{"formula": "trigonal MoSeTe", "sg": "P-3m1", "xc": "HSE06@PBE", "calculated E_gap [eV]": 0.78}
{"formula": "orthorhombic FeSe2(010) slab", "case": "14.5 Å thin film", "expt.": "bulk FeSe2 (Pnnm): band gap 0.9 eV", "xc": "PBE", "remark": "doubtful: the gap is so narrow that the bands may be crossed or inverted", "calculated E_gap [eV]": 0.03}
{"formula": "orthorhombic O4PbSn3", "sg": "Amm2", "case": "two-dimensional structure, 2-layer", "xc": "HSE06@PBE", "calculated E_gap [eV]": 1.76}
{"formula": "monoclinic Al2GaN3", "sg": "Cm", "expt.": "Al2GaN3 (alloy, P63mc): band gap 4.87 eV (film, optical transmittance and reflectance)", "xc": "HSE06@PBE", "calculated E_gap [eV]": 4.71}
{"formula": "Si(001) slab", "case": "6.8 Å thick hydrogen-passivated film", "expt.": "bulk Si (cubic, Fd-3m): band gap 1.12 eV (298 K)", "xc": "HSE06", "calculated E_gap [eV]": 2.41}
{"formula": "InGaAlAs3", "sg": "P3m1", "case": "(11-20) surface, 4.1 Å film", "xc": "HSE06@PBE", "calculated E_gap [eV]": 2.32}
{"formula": "orthorhombic Co2Si2TiV(100) slab", "sg": "Pmn2_1", "case": "5.4 Å thin film", "xc": "LDA", "calculated E_gap [eV]": 0.00}
{"formula": "orthorhombic GeSi4Sn(010) slab", "sg": "Imm2", "case": "6.0 Å thick hydrogen-passivated film", "xc": "HSE06@PBE", "calculated E_gap [eV]": 1.76}
{"formula": "α-Li3N(10-10) slab", "case": "12.5 Å thin film", "expt.": "bulk Li3N (P6/mmm): band gap 2.2 eV (300 K)", "xc": "HSE06@PBE", "calculated E_gap [eV]": 1.85}
{"formula": "monoclinic Mo2S4Ti(010) slab", "sg": "C2/m", "case": "6.3 Å thin film", "xc": "r2SCAN", "calculated E_gap [eV]": 0.00}
{"formula": "ilmenite-type LiNbO3", "sg": "R-3", "expt.": "LiNbO3 (trigonal, R3c): band gap 4.0 eV", "xc": "HSE06@PBE", "calculated E_gap [eV]": 5.91}
{"formula": "monoclinic Cl2NbS2", "sg": "C2/m", "expt.": "band gap 1.89 eV (single crystal, 298 K, indirect, optical absorption)", "xc": "PBE+D3(BJ)", "calculated E_gap [eV]": 1.31}
{"formula": "monoclinic ordered Sb2Se1.5S1.5", "sg": "P2/m", "case": "two-dimensional structure, 2-layer", "expt.": "Sb2Se1.5S1.5 (alloy, Pnma): band gap 1.33 eV (nanostructure, optical absorption)", "xc": "optB88-vdW", "calculated E_gap [eV]": 0.44}
{"formula": "Cd3Hg3Be2Zn4S12", "sg": "Cm", "xc": "PBE", "calculated E_gap [eV]": 0.79}
{"formula": "CsCl-type CsI(110) slab", "case": "9.9 Å thin film", "expt.": "bulk CsI (Pm-3m): band gap 6.4 eV (host lattice of activated phosphor)", "xc": "HSE06", "calculated E_gap [eV]": 4.19}
{"formula": "cubic SZn(110) slab", "case": "11.4 Å thin film", "expt.": "bulk SZn (β, F-43m): band gap 3.6 eV (0 K)", "xc": "HSE06", "calculated E_gap [eV]": 3.65}
{"formula": "trigonal C2PbSi(11-20) slab", "sg": "P3m1", "case": "6.8 Å thin film", "xc": "HSE06@PBE", "calculated E_gap [eV]": 0.77}
{"formula": "α-SeSn", "expt.": "band gap 0.94 eV (orthorhombic Pnma layered, powder, 300 K, diffuse reflectance)", "xc": "LDA", "calculated E_gap [eV]": 0.45}
{"formula": "tetragonal Al2CuNi(110) slab", "sg": "P4/mmm", "case": "10.2 Å thin film", "xc": "WC", "calculated E_gap [eV]": 0.00}
{"formula": "monoclinic ordered GaTe0.5Se0.5", "sg": "Cm", "case": "two-dimensional structure, 3-layer", "expt.": "GaTe0.5Se0.5 (alloy, monoclinic, C2/m): band gap 1.8 eV (nanostructure, photoluminescence)", "xc": "r²SCAN+D3(BJ)", "calculated E_gap [eV]": 0.68}
{"formula": "rhombohedral S2W", "case": "two-dimensional structure, 2-layer", "expt.": "S2W (R3m): optical gap 2.0 eV (nanostructure, 1 layer, 295 K, photoluminescence)", "xc": "PBE0@PBE", "calculated E_gap [eV]": 2.56}
{"formula": "monoclinic STeW", "sg": "Pm", "case": "two-dimensional structure, 1L", "xc": "r²SCAN+rVV10", "calculated E_gap [eV]": 0.00}
{"formula": "wolframite-type ScTaO4", "sg": "P2/c", "xc": "PBE", "calculated E_gap [eV]": 4.08}
{"formula": "ordered Cd0.5Hg0.5Te", "case": "(11-20)-oriented film, approximately 7 Å thick, {110} in cubic notation", "xc": "HSE06@PBE", "calculated E_gap [eV]": 1.61}
{"formula": "Ga3P2N", "sg": "Cmc21", "xc": "PBEsol", "calculated E_gap [eV]": 1.52}
{"formula": "NbTa3O8", "sg": "C2/m", "xc": "PBEsol", "calculated E_gap [eV]": 0.00}
{"formula": "chalcopyrite GeP2Zn(110) slab", "case": "7.7 Å thin film", "expt.": "bulk GeP2Zn (chalcopyrite, I-42d): band gap 2.2 eV (298 K)", "xc": "PBE0@PBE", "calculated E_gap [eV]": 1.98}
{"formula": "SnGeSi2O8", "sg": "P1", "xc": "rSCAN", "calculated E_gap [eV]": 3.69}
{"formula": "tetragonal ordered Sr1.5Ca0.5HgSn", "sg": "P-4m2", "xc": "PBE", "calculated E_gap [eV]": 0.23}
{"formula": "trigonal AlN2W(11-20) slab", "sg": "P3m1", "case": "8.9 Å thin film", "xc": "AM05", "calculated E_gap [eV]": 0.00}
{"formula": "InSbTe3", "case": "two-dimensional structure", "xc": "PBE", "calculated E_gap [eV]": 0.28}
{"formula": "monoclinic BiF2N2Sb", "sg": "C2/c", "case": "two-dimensional structure, 2-layer", "xc": "B3LYP", "calculated E_gap [eV]": 3.23}